Calculated properties

Calculations on rhombohedral Bi2CoMnO6 (R3) with r2SCAN yield a cell volume per atom of 12 Å³/atom. Calculations on orthorhombic MoFeB (Pnma) (spin-unpolarized) with r2SCAN yield a cell volume per atom of 10 Å³/atom. In experiments on Ta2Ni (I4/mcm), the volume is 15.69 Å³/atom (diffraction). With PBE, we obtain for orthorhombic Ta2Ni (Fddd) a cell volume per atom of 16 Å³/atom. Experimentally, LiFePO4 (Pnma) has a volume of 10.40 Å³/atom (293 K, diffraction). Calculations on beta-LiFePO4 with PBE yield a cell volume per atom of 10 Å³/atom. Calculations on rhombohedral CaMnF6 (R-3) with r2SCAN yield a cell volume per atom of 14 Å³/atom. Calculations on orthorhombic TcMnIr2 (Pmma) with PBEsol yield a cell volume per atom of 13 Å³/atom. Calculations on hexagonal RbV3Sb5 (P6/mmm) with PBEsol yield a cell volume per atom of 26 Å³/atom. With r2SCAN, we obtain for hexagonal SrCuSi (P6_3/mmc) a cell volume per atom of 23 Å³/atom. With r2SCAN+U, we obtain for monoclinic Ni2Fe3F12 (P2) a cell volume per atom of 12 Å³/atom. With r2SCAN+U, we obtain for Sr3LaFe4O12 (R-3c) a cell volume per atom of 12 Å³/atom. With PBE, we obtain for orthorhombic V2CrSi3B3 (Cmcm) a cell volume per atom of 10 Å³/atom. Calculations on tetragonal NbBi (P4/nmm) with PBE yield a cell volume per atom of 25 Å³/atom.